Simulation summary

Compound  Symmetry  Method  Remark  Result  measured
B4 Hf1 Mg1  P6/mmm  DFT (r2SCAN)  -  density 6.93 g/cm³; energy above competing phases 29 meV/atom; cohesive energy 6.07 eV/atom; states at Fermi level 0.11 per eV per atom  -
Co1 Fe4 Th1  P6̄m2  DFT (r2SCAN)  -  largest atomic moment 2.73 μB; magnetisation 1.39 T; size of the spin polarisation at Fermi level 56 %; lead of parallel spins over the best other order 90 meV per magnetic atom  -
Sn2 Y1(021) surface  Cmcm  DFT (r2SCAN)  -  surface energy 0.9 J/m²  -
Cu1 S2 Tm1  Pnma  DFT (r2SCAN)  4f moments left out  magnetic moment 0.0 μB per atom  -
Ga1 Li1 Zn2  Pmmn  DFT (r2SCAN)  -  density 5.95 g/cm³; energy above competing phases 38 meV/atom; cohesive energy 2.01 eV/atom; states at Fermi level 0.22 per eV per atom  -
Al1 Ga1 Se3(010) surface  Cc  DFT (r2SCAN)  -  surface energy 0.4 J/m²  -
Na2 O2 Zn1  P2₁/c  DFT (r2SCAN)  -  volume 13 Å³ per atom  -
Ga35 N36 Sc1  P3m1  r2SCANh  -  calculated band gap 3.2 eV  -
KNa2GdBr6  P21  DFT (r2SCAN)  -  formation energy -2.0 eV per atom  -
Ba4 La1 O5  I4  DFT (r2SCAN)  -  elongation of the equilibrium shape 1; flatness of the equilibrium shape 1.006; share of the equilibrium shape on its main form of face 54 %; mean surface energy of the equilibrium shape 0.44 J/m²; formation energy of a 5 nm particle -2.755 eV per atom; sphericity of the equilibrium shape 0.88  -
Nb9Mn2Ge8  Pnma  DFT (r2SCAN)  -  density 8.13 g/cm³; energy above competing phases 44 meV/atom; cohesive energy 5.45 eV/atom; states at Fermi level 0.44 per eV per atom  -
Bi1 Ga1 La1 Sb1(150) surface  C222₁  r2SCAN+rVV10  -  work function 3.8 eV  -
spinel ZnCr2S4  Fd-3m  DFT (r2SCAN)  -  magnetic moment 0.9 μB per atom  saturation moment per atom = 0.8571 μB (single crystal, in a saturating field, 1.5 K, pulsed-field magnetisation)
enargite (Cu₃AsS₄)  -  r2SCAN+rVV10  -  shear modulus 37 GPa; Young's modulus 97 GPa  Cu3AsS4 (phase not stated): shear modulus = 47.5 GPa (298 K, ultrasound), Young's modulus = 132 GPa (298 K)
Al1 Cd8 Ga7 P8 S8  P1  r2SCANh  -  formation energy -0.7 eV per atom  -
Co3Ru  P-6m2  DFT (r2SCAN)  -  formation energy 0.1 eV per atom  -